- bismuth arsenide (#160): vdW-DF-C09 (remark: without LO-TO splitting) highest-frequency Γ mode without LO–TO splitting 150 cm^-1
- Sr2ZrSnO6 (#38): MACE-MPA-0 (machine-learned potential) min. optical phonon freq. at Γ (imag. as negative) 26.56 cm^-1
- KY2CuS4 (#63): GGA-PBEsol longest K bond length in the first coordination shell 3.185 Å
- ilmenite-type MgGeO3 (R-3): GGA-PBEsol calculated Eg 3.9 eV; vs measured: MgGeO3 (Pbca): optical gap = 5.68 eV (polycrystal, 295 K, diffuse reflectance)
- PbTaO3 (#221): GGA-PBE crystal density 10.63 g/cm^3, average nearest-neighbour interatomic distance 2.211 Å, a 4.084 Å, average distance from the Pb site to its 12 nearest neighbors 2.888 Å
- VW2NbS8 (#25), under biaxial strain of +1.5% in the (010) plane: PBE+D3(BJ) a 3.236 Å, cell length b 11.82 Å, c 5.614 Å, crystal density 5.938 g/cm^3, average nearest-neighbour interatomic distance 2.400 Å, min. V–1NN distance 2.365 Å
- TaTi3Si4 (#25), fixed ZrTi3Si4 cell: WC electronic DOS in a window of about ±0.2 eV centered on the Fermi energy 0.631 states/eV per atom
- NaI (Fm-3m): r²SCAN a 6.446 Å, crystal density 3.717 g/cm^3, average nearest-neighbour interatomic distance 3.223 Å, min. Na–1NN distance 3.223 Å, longest Na bond length in the first coordination shell 3.223 Å; vs measured: a = 6.473 Å (rocksalt, 298 K), density = 3.67 g/cm³ (undoped)
- Ni9Pt2Co (#123): MACE-MPA-0 (machine-learned potential) V/N 12 Å³ per atom
- Pd6GeSi2 (#189): LDA electronic DOS in a window of about ±0.2 eV centered on the Fermi energy 0.197 states/eV per atom
- BaCo6As4 (P-6m2): GGA-PBE largest local magnetic moment (spin contribution) 0.030 μ_B
- HfZr2SiO8 (Pmm2): GGA-PBEsol calculated direct band gap 1.760 eV
- CsCu2Cl3 (#63), under biaxial strain of +4.5% in the (001) plane: SevenNet-l3i5 (machine-learned potential) V/N 29 Å³ per atom; vs measured: unstrained CsCu2Cl3 (Cmcm): volume = 26.32 Å³/atom (diffraction)
- Sc4CN3 (Pm-3m): TPSS calculated Eg 0.0 eV
- InH2F (P4/mmm), -1.5% biaxial strain in the (001) plane: GGA-PBEsol a 3.709 Å, c 4.308 Å, crystal density 3.805 g/cm^3, average nearest-neighbour interatomic distance 1.929 Å, min. In–1NN distance 1.855 Å, longest In bond length in the first coordination shell 1.855 Å
- La2TiFeO6 (P4/mmm): GGA-PBEsol electronic DOS in a window of about ±0.2 eV centered on the Fermi energy 0.319 states/eV per atom, spin polarization near the Fermi level -38.87 %, largest local magnetic moment (spin contribution) 2.856 μ_B
- NbMnCoAl (#216), under biaxial strain of -1% in the (001) plane: LDA V/N 12 Å³ per atom
- ScTaGeO (#187): MACE-MPA-0 (machine-learned potential) formation energy -1.4 eV/atom
- Pt5TlSi (P4/mmm), +0.75% biaxial strain in the (001) plane: GGA-PBEsol a 3.989 Å, c 7.093 Å, crystal density 17.78 g/cm^3, average nearest-neighbour interatomic distance 2.557 Å, min. Si–1NN distance 2.451 Å, longest Si bond length in the first coordination shell 2.451 Å
- α-Zr (P63/mmc): PET-OMAD-S (machine-learned potential) (remark: without LO-TO splitting) highest-frequency Γ mode without LO–TO splitting 161 cm^-1
- PtAgCu3 (#8): GGA-PBE formation energy 0.0 eV/atom
- HfZr2TiSe8 (#38): SevenNet-l3i5 (machine-learned potential) formation energy -1.1 eV/atom
- δ-molybdenum mononitride (#186), under biaxial strain of +0.5% in the (0001) plane: GGA-PBE perpendicular strain ε⊥ along the (0001) normal -0.302 %
- YGaN2 (#166): HSE06@PBE calculated direct band gap 2.739 eV